Calculated properties

With PBE+D4, we obtain for InSb (indium antimonide) (under biaxial strain of -1% in the (111) plane) an energy relative to the unstrained cell of 1.861 meV/atom and a mean in-plane stress, positive in tension of -0.875 GPa.
Calculations on ThGa2 (space group P6/mmm) (under biaxial strain of +0.75% in the (0001) plane) with PET-OMat-S (machine-learned potential) yield a lowest optical phonon at the zone centre (negative if imaginary) of 46.16 cm⁻¹.
With r2SCAN+D3(BJ), we obtain for VHfZrNbO8 (space group I-4) a volume of 10.7 Å³ per atom.
With MACE-MPA-0+D3(BJ) (machine-learned potential), we obtain for In2Ga2SSe3 (space group P3m1) a formation energy of -0.55 eV per atom.
With LDA, we obtain for ZrTiSi2 (space group Pmc21) (-1% [001] uniaxial strain) a density of states within about 0.2 eV of the Fermi level of 0.306 states/eV per atom.
With PBEsol, we obtain for Pt3Fe2Ni (space group Pmm2) a formation energy of -0.16 eV per atom.
With PBEsol, we obtain for 2H delafossite copper gallium oxide (under biaxial strain of +2% in the (0001) plane) (remark: without LO-TO splitting) a highest zone-center phonon of 740 cm⁻¹. Measurements on unstrained CuGaO2 (rhombohedral delafossite, R-3m) find a highest zone-centre phonon of 729 cm⁻¹ (Raman spectroscopy).
Calculations on Zn8Se7Te (space group R3m) with PBEsol yield a formation energy of -0.62 eV per atom.
With WC, we obtain for CaPd2P2 (space group I4/mmm) a density of states within about 0.2 eV of the Fermi level of 0.376 states/eV per atom.
Calculations on Y2GaAlN4 (space group Imma) (Imma ordering, 62% unlike pairs) with TPSS (remark: doubtful: it includes the strain energy of another functional's geometry) yield an energy relative to the P2/m order of 64.55 meV/atom.
Calculations on GaBP2 (space group P3m1) with PET-MAD-S 1.6 (machine-learned potential) (remark: without LO-TO splitting) yield a highest zone-center phonon of 714 cm⁻¹.
Calculations on GeTi2O6 (space group C2) (on the lattice of HfTi2O6) with PBEsol yield a static dielectric constant of 8.3.